crystal	symmetry	method	bulk modulus [GPa]	measured
YMg2Au3	No. 164	r²SCAN	85	-
LaPr3PdCu3	No. 25	r²SCAN	59	-
thallium antimonide	No. 12	r²SCAN	21	-
GaMoO4	I41md	r2SCAN+U	221	-
Ba2YMoO6	No. 225	r²SCAN	149	-
ordered GeTe0.8Se0.2	No. 139	r2SCAN+rVV10	54	GeTe0.8Se0.2 (alloy, R3m): bulk modulus 45 GPa (synchrotron powder XRD in a diamond anvil cell)
Ga4SnSb2Te	No. 121	r²SCAN	48	-
Sc2AsTe	R-3m	r²SCAN	78	-
Y4GeTe3	No. 65	r²SCAN	64	-
NdGaTe2	No. 166	r2SCAN+rVV10	33	-
BeGeAs2	No. 122	r²SCAN	77	-
Cs4IrO5	No. 79	r²SCAN	27	-
Rb2Ag3In	No. 51	r²SCAN	26	-
SrGa3Ge	No. 107	r²SCAN	57	-
Sr5Nb4O15	No. 165	r²SCAN	132	-
TaW3	Fm-3m	r²SCAN	292	-